Within optPBE-vdW, ThOPo [P4/nmm, no. 129] is found to have a computed smallest direct gap of 0.592 eV.
Within r2SCAN+D3(BJ), a two-dimensional (2D) nanosheet of Zr2Se3Te [Cc, no. 9] (2 monolayers) is found to have a computed smallest direct gap of 0.382 eV.
A (110) slab of ceria (ceric oxide) [Fm-3m, no. 225] (slab thickness = 9.5 Å) was studied in HSE06, where its computed smallest direct gap equals 3.279 eV. In the lab, bulk CeO2 (fluorite, Fm-3m) shows a smallest direct gap of 3.37 eV (powder, diffuse reflectance).
Within HISS, a (010) slab of CuSbS [Pnma, no. 62] (slab thickness = 5.9 Å) is found to have a computed smallest direct gap of 1.580 eV.
Within HSE06, Ge3Si [I-42d, no. 122] is found to have a computed smallest direct gap of 1.218 eV.
A (001) slab of SnAg2RaSe4 [I222, no. 23] (slab thickness = 8.5 Å) was studied in HSE06, where its computed smallest direct gap equals 1.988 eV.
The (010) surface of NaO [Immm] (14.5 Å film) was studied in HSE06, where its computed smallest direct gap equals 3.009 eV.
Within PBEsol+D3(BJ), the (110) surface of CaC4O4 [I41/amd] (4.9 Å film) is found to have a computed smallest direct gap of 3.626 eV.
A (11-20) slab of SnLiRbCl6 [P312, no. 149] (slab thickness = 9.7 Å) was studied in HSE06, where its computed smallest direct gap equals 2.762 eV.
A sheet of Ag2WSe4 [I-42m] (2 layers) was studied in HISS, where its computed smallest direct gap equals 2.275 eV and its hole mass (harmonic mean over directions) equals 0.506 m_e.
The (010) surface of Cs2NaVO4 [P21/m] (12.3 Å film) was studied in r²SCAN, where its computed smallest direct gap equals 4.127 eV.
Within HSE06, the (10-10) surface of Sr2CdO3 [P-3m1] (12.3 Å film) is found to have a computed smallest direct gap of 2.658 eV.
Within HSE06, a (001) slab of TiHfS4 [P2_1, no. 4] (slab thickness = 12.2 Å) is found to have a computed smallest direct gap of 1.554 eV.
The (110) surface of Rb2Ni3S4 [Fmmm] (5.0 Å film) was studied in HISS, where its computed smallest direct gap equals 1.177 eV.
Within HSE06, CdPo [F-43m] is found to have a computed smallest direct gap of 0.212 eV.
A (010) slab of ZnFrI3 [Cmc2_1, no. 36] (slab thickness = 14.7 Å) was studied in HSE06, where its computed smallest direct gap equals 4.083 eV.
SnAg2RaS4 [I222, no. 23] was studied in SCAN+rVV10, where its computed smallest direct gap equals 1.549 eV.
InBiS3 [Pnma, no. 62] was studied in HSE06, where its computed smallest direct gap equals 2.583 eV. When InBiS3 (Pnma) is measured, the band gap is 1.3 eV (film, 500 nm, optical absorption).
Within PBEsol, the (110) surface of ZnTe [F-43m] (8.6 Å film) is found to have a computed smallest direct gap of 1.843 eV. Measurements on bulk ZnTe (F-43m) find a band gap of 2.26 eV (298 K).
Within HISS, a (010) slab of La2OS2 (~8 Å thick, indexed on the ordered crystal's axes) is found to have a computed smallest direct gap of 3.473 eV.
Within HSE06, CdSiPAs [Cc, no. 9] is found to have a computed smallest direct gap of 1.833 eV and a hole mass (harmonic mean over directions) of 0.232 m_e.
Within r2SCAN+D3(BJ)-ATM, InAl4AsSb4 [R3m] is found to have a computed smallest direct gap of 0.325 eV.
A (010) slab of double perovskite PtZnLa2O6 (slab thickness = 11.4 Å) was studied in vdW-DF, where its computed smallest direct gap equals 0.587 eV.
A sheet of Hf3ZrTiSe10 [Cm] (1 layer) was studied in r²SCAN, where its computed smallest direct gap equals 0.441 eV.